DFT results

PBE+D3(BJ) predicts that InGaMgO4 in R3m has a calculated widest gap near the Fermi level of 2.145 eV and a calculated gap between filled and empty levels of 2.145 eV.
HSE06@PBE gives KBe2BO3F2 in R32 a calculated widest gap near the Fermi level of 8.023 eV and a calculated gap between filled and empty levels of 8.023 eV. As measured, KBe2BO3F2 (R32) has an optical gap of 9.7 eV (7 K, lowest).
HSE06@PBE gives neutral Cd on the Zn site (site 1 of 2) in Zn<sub>2</sub>CdMg<sub>2</sub>O<sub>5</sub> in No. 160 (30-atom simulation cell) a calculated widest gap near the Fermi level of 2.273 eV and a calculated gap between filled and empty levels of 2.273 eV.
PBE gives an Al substitutional on Si (site 2 of 2) in ZrHfSi<sub>2</sub>O<sub>8</sub> in No. 119 (1 of 6 replaced) a calculated widest gap near the Fermi level of 4.717 eV and a calculated gap between filled and empty levels of 0.000 eV.
HSE06 predicts that Br substituting for Te in wurtzite MgTe in P63mc (under -0.5% of biaxial strain in the (0001) plane, 1 in 18) has a calculated widest gap near the Fermi level of 2.591 eV, a calculated gap between filled and empty levels of 0.000 eV, a net spin moment of the cell of 1 μB and a largest spin moment on one atom of 0.021 μB. In experiments on undoped MgTe (β, wurtzite, P63mc), the band gap is 3.49 eV (direct).
r2SCAN predicts that a neutral vacant Sc site (site 2 of 2) in InAlSc<sub>4</sub>N<sub>6</sub> in No. 12 (24-atom simulation cell) has a calculated widest gap near the Fermi level of 1.717 eV and a calculated gap between filled and empty levels of 0.000 eV.
HSE03 predicts that 4H-silicon carbide in No. 186 has a calculated widest gap near the Fermi level of 2.942 eV and a calculated gap between filled and empty levels of 2.942 eV. Experiment gives SiC (P63mc) a band gap of 3.2 eV (4H, 300 K).
r2SCAN predicts that an Ag_Cd center in CdAl2SO3 in #166 (1 in every 4 substituted) has a calculated widest gap near the Fermi level of 1.555 eV and a calculated gap between filled and empty levels of 0.000 eV.
r2SCAN gives InSc<sub>2</sub>YN<sub>4</sub> in No. 25 (at a (001) biaxial strain of +2%, indices referred to the ordered structure's axes) a calculated widest gap near the Fermi level of 1.131 eV and a calculated gap between filled and empty levels of 1.131 eV.
HSE06@PBE predicts that GaInO<sub>3</sub> in No. 155 has a calculated widest gap near the Fermi level of 2.960 eV and a calculated gap between filled and empty levels of 2.960 eV. As measured, GaInO3 (β-Ga2O3 type, C2/m) has a band gap of 3.3 eV (approximate).
PBE predicts that Bi substituting for Sn in Pb2TiSnO6 in P4mm (1 in 4) has a calculated widest gap near the Fermi level of 1.533 eV and a calculated gap between filled and empty levels of 0.000 eV.
PBE predicts that Zr<sub>3</sub>N<sub>4</sub> (zirconium(IV) nitride) in No. 220 has a calculated widest gap near the Fermi level of 1.541 eV and a calculated gap between filled and empty levels of 1.541 eV. In experiments on Zr3N4 (cubic (c-Zr3N4), I-43d), the band gap is 1.6 eV.
PBEsol predicts that AlGaInN<sub>3</sub> in No. 156 has a calculated widest gap near the Fermi level of 0.734 eV and a calculated gap between filled and empty levels of 0.734 eV.
LDA gives SiCO<sub>4</sub> in No. 20 a calculated widest gap near the Fermi level of 6.331 eV and a calculated gap between filled and empty levels of 6.331 eV.
mBJ predicts that a neutral vacant O site in Sc<sub>2</sub>O<sub>2</sub>Se in No. 139 (25-atom simulation cell) has a calculated widest gap near the Fermi level of 1.094 eV and a calculated gap between filled and empty levels of 0.873 eV.
HSE06@PBE gives HfAl<sub>2</sub>MgO<sub>6</sub> in No. 44 a calculated widest gap near the Fermi level of 5.687 eV and a calculated gap between filled and empty levels of 5.687 eV.
HSE06 gives a C substitutional on N in B1 aluminum nitride (C doping level: 3.7%) a calculated widest gap near the Fermi level of 5.079 eV, a calculated gap between filled and empty levels of 0.000 eV, a net spin moment of the cell of 1 μB and a largest spin moment on one atom of 0.243 μB. As measured, undoped AlN (P63mc) has a band gap of 6.23 eV (300 K).
PBE+D3(BJ) predicts that neutral Se on the Te site in a sheet of GaInSeTe (36-atom simulation cell) has a calculated widest gap near the Fermi level of 0.623 eV and a calculated gap between filled and empty levels of 0.623 eV.
PBE predicts that a Ti substitutional on vanadium (site 2 of 2) in a sheet of MoV<sub>2</sub>O<sub>8</sub> (1 of 6 replaced) has a calculated widest gap near the Fermi level of 1.508 eV and a calculated gap between filled and empty levels of 0.137 eV.
revPBE+D3 gives Pb substituting for Cu in delafossite CuInO2 in R-3m (1 in 7) a calculated widest gap near the Fermi level of 0.696 eV and a calculated gap between filled and empty levels of 0.000 eV.
r2SCAN+rVV10 predicts that P substituting for Se (next to 3 Mo) in WMo3S6Se2 in P3m1 (16.7% P) has a calculated widest gap near the Fermi level of 0.254 eV and a calculated gap between filled and empty levels of 0.000 eV.
PBE predicts that a neutral Ti-on-Hf antisite in HfTiO4 in P-421m (24-atom cell) has a calculated widest gap near the Fermi level of 2.311 eV and a calculated gap between filled and empty levels of 2.311 eV. Experimentally, HfTiO4 (orthorhombic, Pbcn) has an optical gap of 3.42 eV (film, annealed, indirect allowed transition, XPS Hf:Ti 0.38:0.62, optical absorption).
HSE06 predicts that SrTiO<sub>3</sub> (strontium titanate) in No. 6 has a calculated widest gap near the Fermi level of 3.301 eV and a calculated gap between filled and empty levels of 3.301 eV. As measured, SrTiO3 (perovskite) has a band gap of 3.2 eV (n-type anode, band-gap light photon energy).
HSE06@PBE gives Sb substituting for Si (site 2 of 2) in α-Si3N4 in P31c (1 in 12) a calculated widest gap near the Fermi level of 1.962 eV, a calculated gap between filled and empty levels of 1.107 eV, a net spin moment of the cell of 0.998 μB and a largest spin moment on one atom of 0.196 μB. In experiments on undoped Si3N4 (P31c), the optical gap is 5.6 eV (powder, diffuse reflectance edge).
PBEsol predicts that a sheet of SnSb2Te4 has a calculated widest gap near the Fermi level of 0.588 eV and a calculated gap between filled and empty levels of 0.588 eV.
r2SCAN gives a P substitutional on S (site 2 of 3) in a sheet of ordered MoS<sub>1.5</sub>Se<sub>0.5</sub> (P doping level: 8.33%) a calculated widest gap near the Fermi level of 1.178 eV and a calculated gap between filled and empty levels of 0.200 eV.
HSE06 gives an Y substitutional on Gd in α-gadolinium metaborate (1 of 4 replaced) a calculated widest gap near the Fermi level of 7.492 eV, a calculated gap between filled and empty levels of 7.492 eV, a net spin moment of the cell of 21 μB and a largest spin moment on one atom of 6.848 μB.
HSE06 gives Au substituting for Ni in NiCO3 in R-3c (1 in 8) a calculated widest gap near the Fermi level of 2.339 eV, a calculated gap between filled and empty levels of 1.490 eV, a net spin moment of the cell of 1 μB and a largest spin moment on one atom of 1.743 μB.
rev-vdW-DF2 gives W4Se7Te in P3m1 a calculated widest gap near the Fermi level of 0.763 eV and a calculated gap between filled and empty levels of 0.763 eV.
revPBE predicts that an As substitutional on Ge in ordered Si<sub>0.5</sub>Ge<sub>0.5</sub> in No. 166 (1 of 14 replaced) has a calculated widest gap near the Fermi level of 0.541 eV and a calculated gap between filled and empty levels of 0.000 eV. As measured, Si0.5Ge0.5 (alloy, amorphous) has an optical gap of 1.45 eV (film, hydrogenated a-Si,Ge:H, about 50 at.% Ge, glow discharge, Tauc plot).
RPBE gives alpha-Ga2O3 in R-3c a calculated widest gap near the Fermi level of 2.830 eV and a calculated gap between filled and empty levels of 2.830 eV. As measured, it has a band gap of 5.1 eV (α, corundum).
PBE gives neutral B on the P site in B<sub>6</sub>P (boron subphosphide) in No. 166 (28-atom simulation cell) (remark: doubtful: the moment doesn't fit the electron count, so bands are partly filled on this k-mesh) a calculated widest gap near the Fermi level of 2.218 eV and a calculated gap between filled and empty levels of 0.000 eV. When undoped B6P (boron carbide type, R-3m) is measured, the band gap is 3.3 eV (300 K, indirect, E perpendicular to c, optical absorption).